Simulation summary

Within an optimally tuned hybrid with spin-orbit coupling, SbSeI (#62) is found to have a calculated band gap of 2.1 eV. Experiment gives it a band gap of 1.61 eV (SbSI type). Within r2SCAN+rVV10, KMnFeP2 (P42/mmc) is found to have a calculated band gap of 0.0 eV. Within r2SCAN+D4, As3S6I (P-1) is found to have a calculated band gap of 1.7 eV. Lu2WO6 (#13) was studied in DD-r2SCANH with spin-orbit coupling, where its calculated band gap equals 5.5 eV. Within r2SCAN+rVV10, Cs2AgAuCl6 (#127) is found to have a calculated band gap of 0.6 eV. Rb3NaMo2O8 (P-3m1) was studied in HSE06, where its calculated band gap equals 6.3 eV. In the lab, it shows an optical gap of 4.84 eV (UV-vis-NIR diffuse reflectance edge). CdAlGeN3 (#4) was studied in HSEsol, where its calculated band gap equals 3.0 eV. Rb3Ag3F13 (#12) was studied in r2SCAN, where its calculated band gap equals 0.9 eV.